Calculated properties

SnMnY<sub>2</sub>O<sub>6</sub> in No. 146, V<sub>O</sub><sup>0</sup> (site 2 of 2), 40-atom supercell | optB88-vdW | net spin magnetisation per cell: 20 Bohr magnetons | maximum local spin moment: 4.492 Bohr magnetons
scandium oxide bromide (ScOBr) in No. 59 | r2SCAN+D3(BJ)-ATM | V/N: 20.3 A^3/atom; vs expt.: volume 20.36 Å³/atom (293 K, diffraction)
Ru3CuAl6 in C2, Mn substituting for Cu, 1 in 4 | rev-vdW-DF2 (remark: doubtful: it includes the strain energy of another functional's geometry) | substitution energy E<sub>sub</sub>: -0.39 eV
Hg<sub>4</sub>ScY in No. 2 | GGA-PBEsol (remark: doubtful: the cells may differ in a second way, such as a distortion that only some of them made, so their differences needn't come from the stated change) | a: 3.450 Å | unit-cell edge length b: 6.073 Å | c-axis lattice parameter: 6.929 Å
MgCN2 in I-42d, (110) surface, 12.6 Å film | GGA-PBEsol (remark: doubtful: the cells may differ in a second way, such as a distortion that only some of them made, so their differences needn't come from the stated change) | electron affinity χ: 2.28 eV
Nb2Co3Al in P63/mmc | optB88-vdW | density of states N(E) averaged over approximately E<sub>F</sub> ± 0.4 eV: 1.289 states/eV per atom
Mo2SeTe3 in Pm | r2SCAN+D3(BJ) | V/N: 24.9 A^3/atom
Hg<sub>9</sub>BeMg<sub>2</sub>S<sub>6</sub>Te<sub>6</sub> in No. 8 | HSE12+SOC | V/N: 28.6 A^3/atom